First-principles data

According to SOGGA11, FeAlSn (I4mm) (+2.25% biaxial strain in the (001) plane) has a net magnetic moment of 0.33 μB/atom.
Experimentally, Cu3AsSe4 (I-42m) has a formation enthalpy of -146.3 kJ/mol (powder, 298 K, EMF). At the TM level, Cu3AsSe4 (No. 7) (remark: doubtful: it includes the strain energy of another functional's geometry) shows a formation energy of -0.01 eV/atom.
At the hybrid DFT (HSE06) level, CrSnO2 (No. 194) (spins parallel) shows a calculated band gap of 0.00 eV.
According to revTPSS, Cs2PdTeO6 (No. 164) has a calculated band gap of 2.29 eV.
According to PET-OMat-S (machine-learned potential), In2Al2NP3 (Pmm2) has a volume of 20.4 Å³/atom.
According to hybrid DFT (HSE06), Zr2WC2 (No. 127) has a bulk modulus of 240 GPa.
According to DFT-PBEsol, SrAg2S2 (No. 139) has a mean electron effective mass of 0.14 m_e.
At the DFT (r2SCAN) level, CrFe2Ni9 (P4/mmm) (remark: doubtful) shows a formation energy of -0.08 eV/atom.
According to DFT-PBEsol, Ag2InSbSe4 (I-4m2) (+1% biaxial strain in the (001) plane, other dimensions held) has a calculated band gap of 0.00 eV.
According to r2SCAN+D3(BJ), C4H12I6O4Ta2 (No. 2) has a hole mass (harmonic mean over directions) of 2.122 m_e.
According to hybrid DFT (HSE06), Cd2GeS4 (No. 121) has a formation energy of -0.60 eV/atom.
At the MACE-MPA-0 (machine-learned potential) level, Cs3RbNa2BiAs (No. 156) shows an elastic constant C44 of 7.16 GPa, a Poisson's ratio (Hill average) of 0.259, a longitudinal speed of sound in a polycrystal of 2.180 km/s, a transverse speed of sound in a polycrystal of 1.244 km/s and an elastic Debye temperature of 115.4 K.
At the WC level, BaCu (No. 62) shows a density of states within about 0.2 eV of the Fermi level of 0.642 states/eV per atom.
According to DFT (r2SCAN), WTiSi2C4 (No. 156) (P3m1 order with 30% unlike pairs) has a formation energy of -0.02 eV/atom.
Experiment gives YCu (Pm-3m) a Poisson's ratio of 0.3 (from measured elastic constants). At the DFT (r2SCAN) level, YCu (Cmcm) shows a density of states within about 0.2 eV of the Fermi level of 0.780 states/eV per atom, a mean Fermi velocity of 3.426 10⁵ m/s, a shear modulus (Hill average) of 16.02 GPa, a Young's modulus (Hill average) of 44.68 GPa, a Poisson's ratio (Hill average) of 0.394 and a longitudinal speed of sound in a polycrystal of 3.953 km/s.
At the GAM level, Hf4CoNi3Ge4 (No. 121) (-2% biaxial strain in the (001) plane) shows a density of states within about 0.4 eV of the Fermi level of 0.604 states/eV per atom.
At the DFT-PBEsol level, GaAl2Sb3 (No. 156) shows an elastic constant C33 of 113.5 GPa, an elastic constant C44 of 23.53 GPa, a Poisson's ratio (Hill average) of 0.269, a Vickers hardness (empirical estimate) of 4.439 GPa, a longitudinal speed of sound in a polycrystal of 4.459 km/s and a transverse speed of sound in a polycrystal of 2.506 km/s.
At the DFT-PBEsol level, NaAlSe2 (I-42d) shows a lowest optical phonon at the zone centre (negative if imaginary) of 55.75 cm⁻¹, a mean electronic relative permittivity of 4.868, a long-wavelength refractive index (mean over directions) of 2.206 and a birefringence (extraordinary less ordinary index) of -0.004.
At the MACE-MPA-0 (machine-learned potential) level, CaMg2Hf9P3 (P-3m1) shows a lowest optical phonon at the zone centre (negative if imaginary) of 18.02 cm⁻¹.
At the hybrid DFT (HSE06) level, BaSr2MgP2O (No. 107) shows a calculated smallest direct gap of 2.165 eV and a hole mass (harmonic mean over directions) of 0.464 m_e.
According to MACE-MPA-0 (machine-learned potential), V5RuGe2 (No. 115) (-2.4% uniaxial strain along [100]) has a volume of 13.1 Å³/atom.
According to r2SCAN+SOC, Ir8Li3CuGe4 (No. 139) has a formation energy of -0.17 eV/atom.
According to PET-MAD-S 1.6 (machine-learned potential), LuNiGa5 (P4/mmm) (+4.5% biaxial strain in the (001) plane) has an energy relative to the unstrained cell of 28.02 meV/atom and a mean in-plane stress, positive in tension of 5.638 GPa.
According to DFT-PBEsol, Al2GaPAs2 (No. 44) (+6.75% shear strain between [100] and [001]) has a mean distance to the nearest neighbour of 2.381 Å, a shortest distance from Al to its first shell of neighbours of 2.368 Å and a longest distance from Al to its first shell of neighbours of 2.480 Å.
Measurements on ScAlO3 (perovskite, Pnma) find a shear modulus of 140 GPa (isotropic aggregate). At the DFT-PBEsol level, ScAlO3 (No. 148) shows a hole mass (harmonic mean over directions) of 1.067 m_e, a shear modulus (Hill average) of 101.8 GPa, a Young's modulus (Hill average) of 253.5 GPa, an elastic constant C11 of 393.2 GPa and an elastic constant C12 of 165.1 GPa.
At the PET-MAD-S 1.6 (machine-learned potential) level, CrV3P4 (No. 6) (-2% biaxial strain in the (001) plane) shows an energy relative to the unstrained cell of 10.18 meV/atom and a mean in-plane stress, positive in tension of -6.609 GPa.
According to MACE-MPA-0 (machine-learned potential), TiV2CrN4 (No. 74) (Imma order with 62% unlike pairs) has a formation energy of -1.07 eV/atom.
In the lab, C7H16F3NO3S (P-1) shows a volume of 10.01 Å³/atom (173 K, diffraction). At the r2SCAN+D3(BJ) level, C7H16F3NO3S (No. 2) (remark: doubtful: the cell isn't fully relaxed) shows a volume of 9.4 Å³/atom.
At the DFT (r2SCAN) level, Pb2Cd3SeTe4 (Cm) shows a volume of 37.3 Å³/atom.
According to SCAN+rVV10, HfTiSi (No. 129) has a volume of 16.9 Å³/atom.
At the WC level, BAlPSb (No. 42) shows a density of states within about 0.4 eV of the Fermi level of 0.070 states/eV per atom.
At the optB88-vdW level, TaRhCu4 (No. 216) shows a density of states within about 0.2 eV of the Fermi level of 0.319 states/eV per atom, a shear modulus (Hill average) of 84.12 GPa, a Young's modulus (Hill average) of 222.2 GPa, an elastic constant C11 of 336.4 GPa, an elastic constant C12 of 141.6 GPa and an elastic constant C44 of 76.26 GPa.